Ag3AuSe2 (space group R32) by r2SCAN meta-GGA -> computed band gap 1.07 eV [measured: Ag3AuSe2 (I4132): band gap = 0.9 eV (powder, diffuse reflectance)]